Simulation summary

| formula | space group | method | result | expt. |
|---|---|---|---|---|
| rhombohedral Nd1 O2 Rb1 | R-3m, rhombohedral | DFT (r2SCAN) | ρ 5.75 g/cm3; signed distance to the hull of all other phases (positive above) -109 meV atom⁻¹ | - |
| trigonal In3 Sc1 Y2 | P-3m1, trigonal | DFT-PBE | formation energy -0.5 eV atom⁻¹ | - |
| monoclinic Cl1 Cu1 Se1 Te1 | P2_1/c, monoclinic | hybrid DFT (HSE06) | calculated E_gap 1.1 eV | - |
| cubic Ra1 S3 Ti1 | Pm-3m, cubic | r2SCAN+rVV10 | calculated E_gap 0.0 eV | - |
| rhombohedral Cl6 Co1 Rh1 | R3, rhombohedral | r2SCAN+U | ρ 3.38 g/cm3; signed distance to the hull of all other phases (positive above) 29 meV atom⁻¹; density of states at the Fermi level 0.79 per eV per atom | - |
| monoclinic Ca2 Mn1 O6 Os1 | P2_1/m, monoclinic | DFT (r2SCAN) | calculated E_gap 0.0 eV | - |
| cubic Ta3 U1 | Fm-3m, cubic | DFT (r2SCAN) | formation energy 0.2 eV atom⁻¹ | - |
| monoclinic Ba1 Li3 Mg1 | Cm, monoclinic | DFT (r2SCAN) | calculated E_gap 0.0 eV | - |
| orthorhombic Cu1 O2 Pt1 | Pmna, orthorhombic | DFT-PBE | magnetization M 0.0 μB per atom | - |
| orthorhombic Ag1 Te1 Tl1 | Pnma, orthorhombic | r2SCAN+rVV10 | calculated E_gap 0.8 eV | - |
| rhombohedral Be3 Nb1 | R-3m, rhombohedral | DFT-PBE | formation energy -0.2 eV atom⁻¹ | - |
| cubic Nb4 Ta1 Ti3 | Im-3m, cubic | DFT-PBE | volume per atom 18 Å^3/atom | - |
| orthorhombic Fe1 Ni1 S1 | Cmcm, orthorhombic | r2SCAN+rVV10 | volume per atom 15 Å^3/atom | - |
| monoclinic Pb2MoO5 (dilead molybdate) | C2/m, monoclinic | DFT (r2SCAN) | formation energy -1.8 eV atom⁻¹ | formation enthalpy = -1274 kJ/mol, or -1.651 eV/atom (298.15 K, solution calorimetry) |
| triclinic Cl6 Cu2 Hg3 S2 | P-1, triclinic | r2SCAN+rVV10 | volume per atom 25 Å^3/atom | - |
| tetragonal Li4 Lu3 O8 Y1 | P-4m2, tetragonal | DFT (r2SCAN) | magnetization M 0.0 μB per atom | - |
| tetragonal Co2 Rb2 Se4 Zn1 | P4_2/nnm, tetragonal | DFT (r2SCAN) | calculated min. direct gap 1.30 eV | - |
| monoclinic Mn3 Rh1 Si1 | P2_1, monoclinic | DFT-PBE | largest atom-resolved magnetic moment 3.03 μB; saturation magnetisation μ_0M_s 0.00 T; abs(P(E_F)) 0.0 %; magnetic energy difference ΔE = E_other − E_FM (lowest-energy other order) -171 meV per magnetic atom | - |
| Li3BN2 | C2/m | r2SCAN, on the structure from r2SCAN, of the electrons alone | r2SCAN refractive index 1.904; r2SCAN birefringence 0.302 | - |
| SrZnPF | P4/nmm | DD-r2SCANH with spin-orbit coupling | calculated E_gap 2.0 eV | - |
| cubic Eu1 In1 Pt4 | F-43m, cubic | DFT (r2SCAN) | formation energy -0.8 eV atom⁻¹ | - |
| tetragonal Br1 Ca2 Cl1 F2 | P4mm, tetragonal | vdW-DF-cx | formation energy -3.2 eV atom⁻¹ | - |
| tetragonal Ca1 Cl4 Eu4 F6 | I4/mmm, tetragonal | DFT (r2SCAN) | ρ 5.51 g/cm3; signed distance to the hull of all other phases (positive above) 7 meV atom⁻¹; cohesive energy (E_coh) 5.06 eV atom⁻¹ | - |
| monoclinic La2 O6 Pd1 Zn1 | P2_1/c, monoclinic | DFT-PBE | ρ 7.05 g/cm3; signed distance to the hull of all other phases (positive above) -19 meV atom⁻¹; cohesive energy (E_coh) 5.36 eV atom⁻¹ | - |